DFT results

[PBE] Ni3PSn2Cl (R3m), -2% uniaxial strain along [11-20]: mean strain normal to the load axis = 0.609 %
[MACE-MPA-0 (machine-learned potential)] Cu2ZnSiO4 (P-3m1, #164): bulk modulus B_0 = 134 GPa
[WC] Hf3Si3N8 (C2) (remark: doubtful: it includes the strain energy of another functional's geometry): ΔH_f = -1.24 eV atom⁻¹
[r2SCAN] Cd5S3Se2 (R3m, #160): harmonic average of the effective mass of holes over crystal directions = 0.339 m_e
[LDA] Zr2PtCu (P4/mmm, #123) (remark: doubtful): average v_F = 3.095 10⁵ m/s
[MACE-MPA-0 (machine-learned potential)] MgHgSe2 (R3m): volume per atom = 29.0 A^3/atom
[r2SCAN] TaHfN2 (P3m1, #156): mass per unit volume = 11.62 g/cm3, average distance from each atom to its closest neighbor = 2.034 Å, a = 3.283 Å, unit-cell edge length c = 17.79 Å, average Hf-site bond length (4 nearest neighbors) = 2.082 Å
[r2SCAN] Hf3MoTi2N6 (C2/m, #12): volume per atom = 10.7 A^3/atom
[PBEsol] AgAlGe2O6 (R-3, #148): volume per atom = 12.5 A^3/atom
[GLLB-SC] InGa3N4 (Amm2, #38), -0.5% biaxial strain in the (010) plane: calculated VBM–CBM gap = 1.50 eV; vs measured: In0.25Ga0.75N (alloy, wurtzite, P63mc): band gap 2.71 eV (film, spectroscopic ellipsometry)
[PBEsol] LuLa4Sc3Si4 (C2/m), +1% uniaxial strain along [001], other dimensions held: average DOS within approximately ±0.4 eV of the Fermi level = 1.095 states/eV per atom, strain energy per atom = 0.904 meV atom⁻¹, uniaxial stress (tension positive) = 1.240 GPa
[LDA] β-Ge3N4, started as P63/m: volume per atom = 11.9 A^3/atom
[PBEsol] Hf3Ti2Ga3 (P63/mcm, #193), +0.8% biaxial strain in the (0001) plane: maximum local spin moment = 0.163 μB, strain energy per atom = 2.421 meV atom⁻¹, ⟨σ_∥⟩ (tension positive) = 2.404 GPa
[PBEsol] InGaAl2N4 (I-4, #82), at 10 GPa: low-frequency dielectric constant = 9.5
[PBE+D3(BJ)] InGa5Te6 (Cm, #8): volume per atom = 30.7 A^3/atom
[r2SCAN] SiSn (F-43m, #216): calculated E_g^dir = 0.794 eV
[PBEsol] MnFePtNi5 (Immm, #71): net magnetization = 1.20 Bohr magnetons per atom
[PBEsol] alpha-GaN: lowest ω_opt(Γ) (< 0 if imaginary) = 136.2 1/cm
[optB88-vdW] In2Sb2STe5, nanosheet (remark: doubtful): EA = 5.14 eV
[PBE] TaW3Si8 (Pmmm, #47): ΔH_f = -0.36 eV atom⁻¹
[PBEsol] M'-YTaO4 (P2/c), -0.5% biaxial strain in the (100) plane: calculated E_g^dir = 4.380 eV; vs measured: unstrained YTaO4 (C2/c): band gap 5.0 eV (transmittance)
[GW (G₀W₀@PBE)] ZrTiO4 (P-4m2, #115), at 6 GPa: calculated VBM–CBM gap = 3.88 eV; vs measured: ZrTiO4 (alloy, Pbcn) at ambient pressure: band gap 3.65 eV (diffuse reflectance at room temperature)
[r2SCAN+rVV10] PtAuSn6Bi2 (C2, #5): ΔH_f = -0.09 eV atom⁻¹
[AM05] NbAl5 (P6322, #182), -1.6% uniaxial strain along [0001] (remark: doubtful: the average over energy may be far from the value at the Fermi level itself, and can even change the other way): average DOS within approximately ±0.4 eV of the Fermi level = 0.488 states/eV per atom
[PBE+D3(BJ)] Al2B2N3P (P3m1, #156): average DOS within approximately ±0.2 eV of the Fermi level = 0.224 states/eV per atom
[PBEsol] NaBiS2 (I41/amd), +3% biaxial strain in the (001) plane, other dimensions held: average distance from each atom to its closest neighbor = 2.819 Å, distance from bismuth to the closest atom in its first coordination shell = 2.793 Å, longest Bi–X distance (X = first-shell neighbor) = 2.897 Å
[HSE06@PBE] Ca2NF (P-3m1, #164): calculated VBM–CBM gap = 2.58 eV
[PBE] Hf3SnO8 (Amm2): conduction-band effective mass = 0.54 m_e
[r2SCAN] Zr2TiMoN4 (I-4m2), -2% biaxial strain in the (001) plane: a = 4.372 Å, unit-cell edge length c = 8.895 Å, mass per unit volume = 7.469 g/cm3, average distance from each atom to its closest neighbor = 2.172 Å, distance from molybdenum to the closest atom in its first coordination shell = 2.187 Å, longest Mo–X distance (X = first-shell neighbor) = 2.235 Å
[PET-OMAD-S (machine-learned potential)] Ta2CS (R-3m, #166), -1.2% biaxial strain in the (10-10) plane: lowest ω_opt(Γ) (< 0 if imaginary) = 143.6 1/cm
[PET-OMAD-S (machine-learned potential)] Sc2CuZnSi4 (P-4m2, #115): ΔH_f = -0.48 eV atom⁻¹
[MACE-MPA-0 (machine-learned potential)] NiC3P4 (I-42m, #121): ΔH_f = 0.35 eV atom⁻¹